Simulation summary

Task: estimate the DFT-PBE result for orthorhombic HfTaSi (space group Fmmm).
Answer: cell volume per atom 17.3 Å³ per atom

Task: estimate the GFN1-xTB (tight binding) result for zinc blende SiGe (space group F-43m).
Answer: cell volume per atom 23.1 Å³ per atom

Task: estimate the PET-MAD-S 1.6+D3(BJ) (machine-learned potential) result for triclinic In2Ga3AlAs3P3 (space group P1).
Answer: cell volume per atom 22.9 Å³ per atom

Task: estimate the DFT-PBEsol result for Ni6AsP2 (space group P-6).
Answer: cell volume per atom 11.2 Å³ per atom

Task: estimate the PET-OMat-S (machine-learned potential) result for tetragonal NiRu (space group P4/mmm).
Answer: cell volume per atom 12.3 Å³ per atom

Q: What does SevenNet-l3i5 (machine-learned potential) give for hexagonal Mn3Sn (space group P63/mmc)?
A: The cell volume per atom is 14.3 Å³ per atom.
Experimentally, it has a volume of 15.77 Å³/atom (diffraction).

Task: estimate the DFT (LDA) result for C54 titanium digermanide (space group Fddd).
Answer: cell volume per atom 15.1 Å³ per atom
Experiment gives TiGe2 (Fddd) a volume of 15.97 Å³/atom (diffraction).

Task: estimate the rigid-ion Morse (force field) result for rhombohedral Sc2O3 (scandium oxide) (space group R-3c).
Answer: cell volume per atom 11.7 Å³ per atom
Experiment gives Sc2O3 (Ia-3) a volume of 11.96 Å³/atom (diffraction).

Q: What does PET-OMAD-S (machine-learned potential) give for cubic AlN (aluminum nitride) (space group F-43m)?
A: The cell volume per atom is 10.5 Å³ per atom.
As measured, AlN (P63mc) has a volume of 10.43 Å³/atom (diffraction).

Q: What does DFT-PBEsol give for Mg2Sc (space group P63/mmc)?
A: The cell volume per atom is 23.1 Å³ per atom.

Task: estimate the rev-vdW-DF2 result for rhombohedral GeHfCl6 (space group R-3m).
Answer: cell volume per atom 34.6 Å³ per atom

Task: estimate the DFT-PBE result for FeB-type hafnium monosilicide (space group Pnma).
Answer: cell volume per atom 17.2 Å³ per atom
As measured, HfSi (Pnma) has a volume of 16.97 Å³/atom (diffraction).

Q: What does r2SCAN+rVV10 give for LaY3O6 (space group P3m1)?
A: The cell volume per atom is 14.1 Å³ per atom.

Q: What does MACE-MPA-0 (machine-learned potential) give for L12 NbCo3 (space group Pm-3m)?
A: The cell volume per atom is 12.2 Å³ per atom.

Task: estimate the SevenNet-0 (machine-learned potential) result for tetragonal NbV5Ga2 (space group P-4m2).
Answer: cell volume per atom 14.4 Å³ per atom

Q: What does Stillinger-Weber (force field) give for Cd4S2TeSe (space group I-42m)?
A: The cell volume per atom is 27.7 Å³ per atom.